monoclinic hafnia (001) surface [P21/c], 10.3 Å thick film; DFT (PBE); computed bandgap: 3.79 eV; vs expt.: bulk HfO2 (monoclinic, P21/c): band gap = 6.0 eV (approximate)
monoclinic ordered In0.5Ga0.5Se [Cm]; PBE+D3(BJ); lattice parameter a: 33.25 Å; unit cell dimension b: 3.894 Å; lattice parameter c: 6.754 Å; D_calc: 5.312 g/cc; mean distance to the closest neighbouring atom: 2.541 Å; ∠(a, c) of the conventional cell: 101.7 °
B1 lead(II) selenide; HSE06 hybrid DFT; computed E_g (direct): 0.912 eV; vs expt.: smallest direct gap = 0.29 eV (rocksalt, 300 K)
chalcopyrite copper gallium selenide (110) surface, 9.8 Å thick film; r2SCAN meta-GGA (remark: doubtful: it includes the strain energy of another functional's geometry); surface formation energy: 0.43 J m⁻²
triclinic AlGa2As2Sb [P1], neutral missing Ga atom (VGa) (site 2 of 4), 24-atom supercell, referenced to the pure elements; DFT (PBE) (remark: doubtful); formation energy E_f: 2.28 eV
tetragonal Al2RuNbTi [I4mm]; r2SCAN meta-GGA; lattice parameter a: 3.089 Å; lattice parameter c: 16.21 Å; D_calc: 6.354 g/cc; mean distance to the closest neighbouring atom: 2.654 Å; minimum distance between any two atoms: 2.566 Å
Si4Ge2As3P3, atomically thin sheet; rSCAN; computed bandgap: 1.96 eV
rhombohedral GeSb2Se2Te2 [R3m], atomically thin sheet, 1 ML; DFT (PBEsol) (remark: doubtful); VBM depth below vacuum: 5.19 eV
trigonal AlCuNi (11-20) surface [P3m1], 4.0 Å thick film; DFT (PBE); E_vac − E_F: 4.39 eV
orthorhombic indium(I) tetrafluoroborate [Pnma], neutral missing F atom (VF) (site 1 of 3), 24-atom supercell; r2SCAN meta-GGA; mean radial shift ⟨Δr⟩ of the defect's first neighbours (negative if inward): 0.001 Å; maximum host-atom displacement: 0.747 Å
B1 potassium fluoride (110) surface, 9.4 Å thick film; HSE06@PBE; computed bandgap: 6.64 eV; vs expt.: bulk KF (rocksalt, Fm-3m): band gap = 10.7 eV
NbMoCN [R3m]; DFT (PBE); average DOS within approximately ±0.4 eV of the Fermi level: 0.421 states/eV per atom
monoclinic ordered In0.5Ga0.5N (010) surface [Cm], 15.1 Å thick film; HSE06@PBE; computed E_g (direct): 1.783 eV; vs expt.: In0.5Ga0.5N (alloy, wurtzite, P63mc): band gap = 1.75 eV (film, 295 K, optical absorption)
orthorhombic Hf2CN [Pmmn]; r2SCAN meta-GGA; computed bandgap: 0.00 eV
orthorhombic ordered Zr0.5Ti0.5W6 [Cmmm]; r2SCAN meta-GGA; heat of formation: 0.03 eV/atom
TaMo3Se8, neutral Se vacancy (site 2 of 4) in a sheet, 36-atom cell; r2SCAN meta-GGA; vertical height h between the lowest and highest atoms: 3.388 Å; mean radial shift ⟨Δr⟩ of the defect's first neighbours (negative if inward): -0.009 Å; maximum host-atom displacement: 0.134 Å